{"compound": "NpAg3Cs4Br12", "space_group": "Im-3m, cubic", "method": "r2SCAN+U", "net moment [μB/atom]": 0.15}
{"compound": "MnCuSr3O6", "space_group": "C2/c, monoclinic", "method": "r2SCAN+U", "net moment [μB/atom]": 0.00}
{"compound": "Li3V2H2P4O16", "space_group": "P1, triclinic", "method": "r2SCAN+U", "net moment [μB/atom]": 0.11}
{"compound": "In2MnLiCl5", "space_group": "Cmc21, orthorhombic", "method": "r2SCAN+U+rVV10", "net moment [μB/atom]": 0.00}
{"compound": "CaTiO5P", "space_group": "C2/c, monoclinic", "method": "r2SCAN+U", "net moment [μB/atom]": 0.00}
{"compound": "NiMnO4B", "space_group": "Pc, monoclinic", "method": "r2SCAN+U", "net moment [μB/atom]": 0.00}
{"compound": "Rh4CoLa2P3", "space_group": "P-4m2, tetragonal", "method": "r²SCAN", "net moment [μB/atom]": 0.25}
{"compound": "FePuF5", "space_group": "C2/c", "method": "r2SCAN+U", "net moment [μB/atom]": 0.00}
{"compound": "MnCuBr5", "space_group": "C2/c, monoclinic", "method": "r2SCAN+U+rVV10", "net moment [μB/atom]": 0.43}
{"compound": "RuCoTiSi", "space_group": "F-43m, cubic", "method": "r²SCAN", "net moment [μB/atom]": 0.00}
{"compound": "NpCr2Si2C", "space_group": "P4/mmm", "method": "r²SCAN", "net moment [μB/atom]": 1.20}
{"compound": "Ir2CoSc3", "space_group": "Cmmm, orthorhombic", "method": "r²SCAN", "net moment [μB/atom]": 0.05}
{"compound": "AlCoCuO4", "space_group": "P41, tetragonal", "method": "r2SCAN+U", "net moment [μB/atom]": 0.00}
{"compound": "USb", "space_group": "R-3m, rhombohedral", "method": "r2SCAN+rVV10", "net moment [μB/atom]": 1.45}
{"compound": "Ga6PdCe", "space_group": "P4/mmm, tetragonal", "method": "r²SCAN", "net moment [μB/atom]": 0.13, "experiment": "saturation moment per atom 0.1375 μB (layered tetragonal, single crystal, in a saturating field, 2 K, SQUID magnetization)"}
{"compound": "C15H15CuNO5", "space_group": "P21, monoclinic", "method": "r2SCAN+rVV10", "net moment [μB/atom]": 0.03}